DFT results

When CdZnGaAl₂ intermetallic (space group I4mm) is calculated with PET-OMAD-S (machine-learned potential), the cell volume per atom is 18.5 Å³ per atom. When GaZn5 (space group P-3m1) is calculated with PBEsol (remark: doubtful), the bulk resistivity at room temperature is 6.6 μΩ·cm. When Zn4O3S (space group I-42m) is calculated with PBEsol (remark: without LO-TO splitting), the highest optical phonon frequency at Γ is 488 cm⁻¹. We ran rVV10 on the cadmium tin oxide CdSn₃O₄ (space group Amm2) (+2% biaxial strain in the (001) plane, other dimensions held) (remark: without LO-TO splitting) and found that its highest optical phonon frequency at Γ is 445 cm⁻¹. We ran DD-RSH-CAM on Zn₆S₂TeSe₃ (space group P1) (-0.75% uniaxial strain along [001]) and found that its computed minimum direct band gap is 2.968 eV. When the barium platinum tin silicide BaPtSn₂Si (space group I4mm) is calculated with HSE12s, the D(E) averaged from about 0.4 eV below to about 0.4 eV above E_F is 0.274 states/eV per atom, the VRH shear modulus G is 47.22 GPa, the polycrystalline Young's modulus (Hill) is 117.7 GPa, the elastic constant C11 is 137.2 GPa, the elastic constant C12 is 40.67 GPa and the elastic constant C13 is 51.25 GPa. When In₂SeI₄ (space group I4/mmm) is calculated with LDA (VWN), the average electron effective mass is 0.42 mₑ. When TaSi2C3 (space group I-4m2) is calculated with optB88-vdW, the E_f is 0.00 eV atom⁻¹. When LaGa2 (P6/mmm) is measured, the formation enthalpy is -208 kJ/mol (give or take 0.025, by direct synthesis calorimetry). We ran vdW-DF2 on LaGa₂ intermetallic (space group P6/mmm) and found that its E_f is -0.58 eV atom⁻¹. When GeGa₄STe₆ (space group P3̄m1) is calculated with r2SCAN+rVV10, the E_f is -0.21 eV atom⁻¹. When CdRhNiPb intermetallic (space group F4̄3m) is calculated with HISS, the D(E) averaged from about 0.2 eV below to about 0.2 eV above E_F is 0.413 states/eV per atom and the average band velocity magnitude at E_F is 8.305 10⁵ m/s. We ran HSE06 on ordered Cs₂AgTa₀.₅Nb₀.₅Se₄ (space group F222) and found that its average electron effective mass is 2.63 mₑ. When Ca₂SbBr (space group R3̄m) is calculated with mBEEF, the cell volume per atom is 33.2 Å³ per atom. Measurements on Ta2N (P-31m) find a = 5.255, c = 4.919 Å (trigonal). Measurements on Ta2N (hexagonal L'3, P63/mmc) find a density of 15.86 g/cm³ (X-ray density). We ran r2SCAN on the tantalum nitride Ta₂N (space group P3̄1m) and found that its lattice parameter a is 5.290 Å, its c lattice constant is 4.932 Å, its mass density is 15.66 g/cm3, its average nearest-neighbor distance is 2.146 Å and its average bond length from Ta to its 3 closest atoms is 2.155 Å. When Ag2CuAsS4 (space group I-4) is calculated with mTASK, the directionally averaged hole effective mass (harmonic mean) is 0.944 mₑ. When Cu2Ag2Zn (space group I4/mmm) is calculated with PBEsol, the compression modulus is 133 GPa. We ran PBEsol on Nb₂BAs (space group P6₃/mmc) and found that its compression modulus is 205 GPa. When the magnesium molybdenum nitride MgMoN₂ (space group P6₃/mmc) (+2.4% biaxial strain in the (11-20) plane, other dimensions held) is calculated with HSE03, the computed minimum direct band gap is 2.107 eV. When Sc₂RuPt intermetallic (space group P4/mmm) (+1% biaxial strain in the (100) plane) is calculated with PBEsol (remark: doubtful), the D(E) averaged from about 0.2 eV below to about 0.2 eV above E_F is 0.243 states/eV per atom and the average band velocity magnitude at E_F is 5.136 10⁵ m/s. We ran HISS on the titanium niobium nitride Ti₅NbN₆ (space group P3̄m1) and found that its cell volume per atom is 9.4 Å³ per atom. We ran LDA on MgLaAuGe2 (space group I-4m2) and found that its E_f is -0.68 eV atom⁻¹. We ran MS-PBEl on Cs₂GeCl₄Br₂ (space group I4/mmm) and found that its average electron effective mass is 0.84 mₑ. Experiment gives CdS (hexagonal (greenockite)) a band gap of 2.42 eV (direct). We ran HSE06 on the cadmium sulfide CdS (space group P6₃mc) and found that its computed energy gap is 2.11 eV. We ran r2SCAN on CdHg4Zn3Te8 (space group P3m1) and found that its E_f is -0.35 eV atom⁻¹. When ordered Cd₀.₅Zn₀.₅Se (space group P3m1) is calculated with PET-OMAD-S (machine-learned potential), the lattice thermal conductivity at 300 K, averaged over x, y and z is 4.159 W/(m K), the basal-plane (⊥ c) lattice thermal conductivity at T = 300 K is 4.316 W/(m K), the c-axis lattice thermal conductivity at 300 K is 3.846 W/(m K) and the isotopically pure lattice thermal conductivity κ_pure at 300 K, averaged over x, y and z is 4.255 W/(m K). When B₃P₂Bi (space group P3m1) is calculated with PET-OMat-S (machine-learned potential), the E_f is 0.23 eV atom⁻¹. We ran HSE06 on the manganese rhodium bismuth antimonide Mn₄Rh₄BiSb₃ (space group P4̄3m) and found that its cell volume per atom is 19.5 Å³ per atom. We ran HLE17 on In4NAs3 (space group Amm2) and found that its D(E) averaged from about 0.2 eV below to about 0.2 eV above E_F is 0.130 states/eV per atom. Experimentally, Cu2GeSe3 (Imm2) has a transverse speed of sound of 2.41 km/s (298 K, ultrasonic) and a Debye temperature of 168 K. Experimentally, Cu2GeSe3 (high-temperature cubic, F-43m) has a longitudinal speed of sound of 4.02 km/s (polycrystal, ultrasonic). We ran PET-OMat-S (machine-learned potential) on Cu2GeSe3 (space group P31m) and found that its elastic constant C44 is 14.77 GPa, its isotropic Poisson ratio (VRH) is 0.387, its longitudinal acoustic velocity (polycrystalline average) is 3.801 km s⁻¹, its speed of sound (shear waves, polycrystal) is 1.633 km s⁻¹ and its Debye temperature Θ_D from the average sound velocity is 194.4 K. We ran PET-OMAD-S (machine-learned potential) on the scandium aluminum nitride Sc₆AlN₇ (space group Immm) (-0.8% biaxial strain in the (001) plane) (remark: without LO-TO splitting) and found that its highest optical phonon frequency at Γ is 701 cm⁻¹. When Ba₂NiHg intermetallic (space group R3m) (on the lattice of Ba2NiZn) is calculated with HSE06, the lowest Γ-point phonon frequency excluding acoustic modes (imaginary reported as negative) is 43.55 cm⁻¹. When In₂CdGeSb₂As₂ (space group Fmm2) is calculated with PBEsol, the cell volume per atom is 29.6 Å³ per atom.